First-principles data

| crystal | space group | system | experiment | theory | remark | result |
|---|---|---|---|---|---|---|
| LaSeO | Cmce | - | - | TASK | doubtful | hole mass (harmonic mean over directions) 0.583 m_e |
| Cs1 La1 Se1 Te1 | R3m | - | - | DFT-PBEsol | - | hole mass (harmonic mean over directions) 0.538 m_e; shear modulus (Hill average) 16.59 GPa; Young's modulus (Hill average) 42.11 GPa; elastic constant C11 53.53 GPa; elastic constant C12 16.89 GPa |
| C₅H₅FBrN | P2₁/m | pressure: 3 GPa | - | rVV10 | - | hole mass (harmonic mean over directions) 1.890 m_e |
| La4 O12 Ti3 | R3̄ | +1.6% (0001) biaxial strain, out-of-plane dimension fixed | - | DFT-PBEsol | - | hole mass (harmonic mean over directions) 1.208 m_e; energy relative to the unstrained cell 7.382 meV/atom; mean in-plane stress, positive in tension 6.344 GPa |
| Ca2ZrSnO6 | Pmm2 | on the lattice of Pb2ZrSnO6 | - | DFT-PBEsol | doubtful | hole mass (harmonic mean over directions) 1.602 m_e |
| La1 N2 O1 Ta1 | Fmmm | +1.5% equibiaxial strain in (001) | - | DFT-r2SCAN | - | hole mass (harmonic mean over directions) 1.843 m_e; energy relative to the unstrained cell 7.249 meV/atom; mean in-plane stress, positive in tension 6.016 GPa |
| Cs1 Hg1 Se3 Y1 | Cmcm | +1.5% uniaxial strain parallel to [010] | - | vdW-DF-C09 | - | hole mass (harmonic mean over directions) 0.436 m_e |
| orthorhombic GeS | Pnma | +5.4% shear strain between [100] and [010] | unstrained GeS (orthorhombic layered, Pnma): hole mass = 1.59 m_e (along b, 77 K, ARPES) | optB88-vdW | - | hole mass (harmonic mean over directions) 1.029 m_e |
| Al1 Ge3 H12 N1 | R3m | - | - | mBJ | - | hole mass (harmonic mean over directions) 2.829 m_e |
| C16H10ZnN4O2 | P-1 | - | - | rVV10 | - | hole mass (harmonic mean over directions) 2.601 m_e; shear modulus (Hill average) 6.56 GPa; Young's modulus (Hill average) 17.62 GPa; Poisson's ratio (Hill average) 0.343 |
| orthorhombic Bi2Se3 | Pnma | +1.5% uniaxial strain along [010] | Bi2Se3 (R-3m): hole mass = 0.25 m_e (1e+19 carriers per cm³, density-of-states, p-type, approximate) | DFT-PBEsol | - | hole mass (harmonic mean over directions) 0.324 m_e; energy relative to the unstrained cell 1.060 meV/atom; uniaxial stress, positive in tension 0.836 GPa |
| Na2 Se2 Sr1 | P3̄m1 | - | - | LDA (VWN) | - | hole mass (harmonic mean over directions) 1.264 m_e |
| O6 Pb2 Sb1 Y1 | Fm3̄m | - | - | DFT-r2SCAN | doubtful | hole mass (harmonic mean over directions) 1.659 m_e |
| LaCuOS (lanthanum copper oxysulfide) | P4/nmm | - | - | DFT-PBEsol | - | hole mass (harmonic mean over directions) 0.715 m_e |
| As1 B4 P2 Sb1 | Pm | shear strain of +1.5% between the [010] and [001] directions | - | DFT-r2SCAN | - | hole mass (harmonic mean over directions) 0.321 m_e; energy relative to the unstrained cell 1.054 meV/atom; shear stress 1.654 GPa |
| Ag1 Bi1 Cu1 K4 Sb1 | Cm | +1.5% uniaxial strain parallel to [001] | - | EV93 | - | hole mass (harmonic mean over directions) 1.531 m_e |
| C₆H₆TlIO₂ | P1̄ | lattice fixed to that of C₆H₆AlIO₂ | - | vdW-DF2 | - | hole mass (harmonic mean over directions) 2.656 m_e |
| Bi1 Na1 O6 Sn2 | C2/m | - | - | DFT-PBEsol | - | hole mass (harmonic mean over directions) 2.933 m_e; shear modulus (Hill average) 29.16 GPa; Young's modulus (Hill average) 72.12 GPa; Poisson's ratio (Hill average) 0.237; longitudinal speed of sound in a polycrystal 3.836 km/s |
| chalcopyrite silver gallium ditelluride | - | - | - | GLLB-SC | - | hole mass (harmonic mean over directions) 0.145 m_e |
| C₈H₁₄O₄ | P1 | pressure: 1.5 GPa | - | PBEsol+D3 | doubtful | hole mass (harmonic mean over directions) 3.220 m_e |
| Cl3 F1 Mg1 Tl2 | Immm | - | - | DFT-PBEsol | - | hole mass (harmonic mean over directions) 0.593 m_e |
| Bi1 O3 Sc1 | Cc | +0.75% uniaxial strain parallel to [001] | - | DFT-r2SCAN | doubtful | hole mass (harmonic mean over directions) 1.790 m_e |
| S3 Se1 W2 | Cm | +2.4% (100) biaxial strain, out-of-plane dimension fixed | - | r2SCAN+D3(BJ) | - | hole mass (harmonic mean over directions) 0.634 m_e; energy relative to the unstrained cell 18.61 meV/atom; mean in-plane stress, positive in tension 6.483 GPa |
| Li6UO6 | R-3m | +1% biaxial strain in the (0001) plane | - | PBEsol+U+SOC | - | hole mass (harmonic mean over directions) 2.479 m_e; energy relative to the unstrained cell 1.271 meV/atom; mean in-plane stress, positive in tension 1.789 GPa |
| As6 Bi1 K3 Se12 | P3̄ | - | - | DFT-r2SCAN | doubtful | hole mass (harmonic mean over directions) 1.349 m_e |
| Mg1 O2 Sn1 | P2₁/m | lattice fixed to that of SnCdO₂ | - | DFT-PBEsol | - | hole mass (harmonic mean over directions) 1.171 m_e |
| Cd2 Mg1 S6 Zn3 | P3m1 | P3m1 atomic arrangement with 21% mixed pairs | - | DFT-PBEsol | - | hole mass (harmonic mean over directions) 0.569 m_e; energy relative to the P3m1 order with 14% unlike pairs 0.735 meV/atom |
| PbSnSe2 | Amm2 | - | - | r2SCAN+rVV10 | - | hole mass (harmonic mean over directions) 0.158 m_e |
| C₂₃H₁₁F₅Te₂S₂ | P1̄ | - | - | HSE06+D3(BJ) | doubtful | hole mass (harmonic mean over directions) 3.239 m_e |
| AsH4Br | P4/nmm | on the lattice of PH4Br | - | EV93 | doubtful | hole mass (harmonic mean over directions) 1.712 m_e |
| KBaAs | F-43m | - | - | DFT (LDA) | doubtful | hole mass (harmonic mean over directions) 1.065 m_e |
| BeZn2SeTe2 | Imm2 | - | - | mBJ | doubtful | hole mass (harmonic mean over directions) 0.600 m_e |